Calculated properties

hexagonal Mg3TiN3 (magnesium titanium nitride) (space group P6_3/mmc, no. 194) by r2SCAN → bulk modulus 147 GPa
trigonal SrCa2RuH8 (strontium calcium ruthenium hydride) (space group P-3m1, no. 164) by r2SCAN → bulk modulus 40 GPa
MnFe3B4 (space group Pm) by r2SCAN → bulk modulus 215 GPa
Fe3Pd4Au (space group P4/mmm) by r2SCAN → bulk modulus 175 GPa
cubic KCrTe2 (potassium chromium telluride) (space group Fd-3m, no. 227) by r2SCAN+rVV10 → bulk modulus 40 GPa
monoclinic niobium triselenide (space group P2_1/m, no. 11) by r2SCAN+rVV10 → bulk modulus 45 GPa
orthorhombic LiCr5As6 (lithium chromium arsenide) (space group Pnnm, no. 58) by r2SCAN → bulk modulus 92 GPa
rhombohedral Cr2OsC (chromium osmium carbide) (space group R-3m, no. 166) by r2SCAN → bulk modulus 248 GPa
TiCo2Be (space group Fm-3m) by PBEsol → bulk modulus 210 GPa
tetragonal Cs2TlGaO4 (cesium thallium gallium oxide) (space group I-4, no. 82) by r2SCAN+rVV10 → bulk modulus 58 GPa
orthorhombic vanadium(II) phosphate (space group Cmce, no. 64) by r2SCAN+U → bulk modulus 154 GPa
monoclinic ordered Ge0.75Si0.25O2 (space group C2/m, no. 12) by r2SCAN → bulk modulus 266 GPa
triclinic zinc pyrovanadate (space group P-1, no. 2) by r2SCAN → bulk modulus 108 GPa; vs experiment: Zn2V2O7 (C2/c): bulk modulus 58 GPa (powder, synchrotron XRD under pressure)
MoO(OH) (space group Pmn21) by r2SCAN+U → bulk modulus 159 GPa
W5MnIr6 (space group Pmm2) by r2SCAN → bulk modulus 323 GPa
monoclinic strontium metaphosphate (space group P2_1, no. 4) by r2SCAN+rVV10 → bulk modulus 53 GPa
orthorhombic HfTi5Cr6Ge6 (hafnium titanium chromium germanide) (space group Amm2, no. 38) by r2SCAN → bulk modulus 120 GPa
rhombohedral Fe9Si (iron silicide) (space group R-3m, no. 166) by r2SCAN → bulk modulus 179 GPa
rhombohedral Mg7NiMn6O14 (magnesium nickel manganese oxide) (space group R-3, no. 148) by r2SCAN+U → bulk modulus 166 GPa
tetragonal Hf3Fe6H8 (hafnium iron hydride) (space group I4_1/a, no. 88) by PBEsol → bulk modulus 155 GPa
arsenopyrite-type FeAsTe by PBEsol → bulk modulus 130 GPa
monoclinic Tl4SnS4 (thallium tin sulfide) (space group C2/m, no. 12) by r2SCAN+rVV10 → bulk modulus 29 GPa
CaFe2O4-type strontium yttrium oxide by r2SCAN → bulk modulus 121 GPa
NbCoGe (space group P4/nmm) by PBEsol → bulk modulus 212 GPa